Computed values

| Crystal | Space group | Case | Functional | Remark | Result | experimental value |
|---|---|---|---|---|---|---|
| monoclinic ordered Zr0.4Ti0.6N | C2/m | +3% uniaxial strain along [001] | r²SCAN | - | lattice parameter a 10.32 Å; length of lattice vector b 3.081 Å; c-axis length 7.849 Å; ρ_calc 6.112 g/cm3; mean distance to the closest neighbouring atom 2.147 Å; shortest Ti–neighbor distance in the first coordination shell 2.108 Å | - |
| monoclinic OsFeSb3As | Pm | -1.5% uniaxial strain along [010] | r²SCAN | doubtful | density of states N(E) averaged over approximately E_F ± 0.2 eV 0.071 states/eV per atom | - |
| tetragonal NaLaVO4 | I4mm | - | r²SCAN | - | net magnetic moment μ 0.14 μB per atom | - |
| rhombohedral MnNiCr2O6 | R3 | - | PBE+U | - | lattice parameter a 5.064 Å; c-axis length 13.65 Å | - |
| CPH6F | - | free-standing 2D crystal | PBE+D2 | - | computed minimum direct energy gap 4.399 eV | - |
| Co12ZnAl3 | P4/mmm | - | PET-OMat-S (machine-learned potential) | - | E_form -0.11 eV/atom | - |
| B2NP | P3m1 | - | PET-OMat-S (machine-learned potential) | - | incompressibility 210 GPa | - |
| rock-salt NaBr | Fm-3m | - | WC | - | atomic volume 26.4 Å³/atom | volume 26.65 Å³/atom (305 K, diffraction) |
| Hf5C2N3 | R-3m | +2.4% biaxial strain in the (0001) plane | GGA-PBEsol | - | density of states N(E) averaged over approximately E_F ± 0.2 eV 0.234 states/eV per atom | - |
| lautite (CuAsS) | - | - | SevenNet-l3i5 (machine-learned potential) | - | atomic volume 19.9 Å³/atom | volume 19.37 Å³/atom (diffraction) |
| trigonal ordered In0.25Ga0.75N | P3m1 | -0.8% uniaxial strain along [0001] | GFN1-xTB (tight binding) | - | atomic volume 13.8 Å³/atom | - |
| 4H-zinc monosulfide | - | started as P63mc | LDA | - | computed minimum direct energy gap 1.994 eV | band gap 3.85 eV (4H) |
| monoclinic InGaAl2N4 | Cm | -1% biaxial strain in the (001) plane | r²SCAN | - | computed minimum direct energy gap 2.233 eV | - |
| rhombohedral zirconium(IV) silicate | R-3m | - | HSE06@PBE | - | computed minimum direct energy gap 5.501 eV | - |
| cubic ordered Ga0.75In0.25Sb | P-43m | - | GGA-PBEsol | doubtful | empirically estimated Vickers hardness 3.422 GPa; polycrystalline longitudinal sound velocity 3.754 km s⁻¹; speed of sound (shear waves, polycrystal) 2.012 km s⁻¹; elastic Debye temperature θ_D 215.1 K | - |
| tetragonal ordered Sc0.75Al0.25N | I4/mmm | +0.5% biaxial strain in the (001) plane | GGA-PBEsol | - | lattice parameter a 4.432 Å; c-axis length 8.680 Å; ρ_calc 4.243 g/cm3; mean distance to the closest neighbouring atom 2.143 Å; shortest N–neighbor distance in the first coordination shell 2.082 Å; maximum distance from N to its first-shell neighbors 2.258 Å | - |
| monoclinic HgZnSeTe | P2 | - | HSE06@PBE | - | computed bandgap energy 0.60 eV | - |
| orthorhombic BaPbSn2O6 | Amm2 | - | r²SCAN | - | maximum distance from Pb to its first-shell neighbors 2.441 Å | - |
| rhombohedral GaB4N3P2 | R3m | - | GGA-PBEsol | - | atomic volume 9.3 Å³/atom | - |
| Pb2SSe | P4/mmm | - | GGA-PBEsol | - | ρ_calc 8.047 g/cm3; mean distance to the closest neighbouring atom 3.004 Å | - |
| orthorhombic NaCuInS3 | Imm2 | - | PBE+D4 | doubtful: the cell isn't fully relaxed | density of states N(E) averaged over approximately E_F ± 0.2 eV 0.411 states/eV per atom | - |
| Pb2MgS2Se | P3m1 | on the lattice of Pb2CdS2Se | GGA-PBE | - | computed minimum direct energy gap 0.661 eV | - |
| trigonal ordered Ge0.25Si0.75 | P3m1 | - | LDA | - | atomic volume 20.0 Å³/atom | - |
| triclinic FeNi2As2O9 | P1 | - | r²SCAN | - | max. atomic spin moment m_s 4.040 μB | - |